Compound	Symmetry	System	Theory	Remark	Highest zone-center phonon frequency [cm-1]	experimental value
Ca4Cu intermetallic	Pm-3m, no. 221	-	HSE06	without LO-TO splitting	205	-
CaPN	P21/m, no. 11	-	PET-OMAD-S (machine-learned potential)	without LO-TO splitting	960	-
AlSiTe	R-3m, no. 166	under +1.5% shear between [1-100] and [0001]	r2SCAN+rVV10	without LO-TO splitting	487	-
Ti2ZnSn intermetallic	I-4m2, no. 119	-	r2SCAN	without LO-TO splitting	278	-
HfZr2Ni intermetallic	P4/mmm, no. 123	-	PBEsol	without LO-TO splitting	185	-
Sr2SiF8	C2/m, no. 12	ε = +3% along [001], all other strain components zero	HSE06	without LO-TO splitting	800	-
Ruddlesden-Popper Ba2ZrO4	I4/mmm	at 6 GPa	r2SCAN	without LO-TO splitting	564	-
Mn2Co3Al intermetallic	Cmmm, no. 65	-	MACE-MPA-0 (machine-learned potential)	without LO-TO splitting	359	-
MgTiAg4 intermetallic	Cmmm, no. 65	-	PET-OMAD-S (machine-learned potential)	without LO-TO splitting	253	-
lutetium pyrogermanate	Fd-3m, no. 227	cell parameters taken from Lu2Si2O7	PBEsol	without LO-TO splitting	870	-
Pd5Ag intermetallic	P4/mmm, no. 123	-	PET-OMat-S (machine-learned potential)	without LO-TO splitting	201	-
Co2PdPt5 intermetallic	I4/mmm, no. 139	ε = +2.4% along [001], all other strain components zero	PBEsol	without LO-TO splitting	229	-
Au2ZnSiTe4	I-42m, no. 121	-	PET-OMat-S (machine-learned potential)	without LO-TO splitting	302	-
potassium barium cadmium oxide K2BaCd2O4	C2/m, no. 12	-	r2SCAN	without LO-TO splitting	495	-
LaRh2PtB	P4/mmm	on the lattice of YRh2PtB	r2SCAN	without LO-TO splitting	592	-
Li2ZnSnSe2Te2	C2, no. 5	-	r2SCAN	without LO-TO splitting	351	-
SnPtS2Se2	P-3m1	+2% biaxial strain in the (0001) plane	rev-vdW-DF2	doubtful: it relaxed to a cell whose proportions differ from the given one's by over 8%; without LO-TO splitting	294	-
InGa5P3Sb3	P3m1, no. 156	-	PET-MAD-S 1.6+D3(BJ) (machine-learned potential)	without LO-TO splitting	367	-
ZrIr2SSe5	Cm, no. 8	P = 1.5 GPa	rVV10	without LO-TO splitting	314	-
In3Ga2P2Sb3	C2, no. 5	(010) biaxial strain, ε = -0.8%	r2SCAN	without LO-TO splitting	336	-
InSb2Se	P-1, no. 2	-	PBEsol	without LO-TO splitting	194	-
barium strontium calcium selenide BaSr2CaSe4	P2/m, no. 10	-	r2SCAN	without LO-TO splitting	187	-
9R-barium ruthenate	R-3m, no. 166	uniaxially strained by -2.4% along [11-20]	PBEsol	without LO-TO splitting	696	unstrained BaRuO3 (9-layer polytype, R-3m): highest zone-centre phonon = 625 cm⁻¹ (single crystal, 300 K, Raman scattering)
strontium molybdenum fluoride SrMoF6	P312, no. 149	-	PBEsol	without LO-TO splitting	610	-
Cr3Ge	Pm-3n	-1% biaxial strain in the (001) plane	PBEsol	without LO-TO splitting	344	-
HgB2C8N8	P-3m1	+3% biaxial strain in the (0001) plane, other dimensions held	rVV10	without LO-TO splitting	2252	-
MgZn3Se2Te2	P3m1, no. 156	-	vdW-DF-cx	without LO-TO splitting	302	-
Cs2CdGeS4	I-4, no. 82	-	PBEsol	without LO-TO splitting	370	-
BaSiN2	I-42d, no. 122	-	HSE06	without LO-TO splitting	1004	-
Mg5CdZn4Sn2 intermetallic	I4/mmm, no. 139	ε_biax = +2.4% in the (001) plane, all other strains zero	PBEsol	without LO-TO splitting	221	-
NaYRuH6	F-43m	-	PBE0	without LO-TO splitting	1892	-
weberite-type La3TaO7	Cmcm, no. 63	ε = -3% along [010], all other strain components zero	r2SCAN	without LO-TO splitting	840	-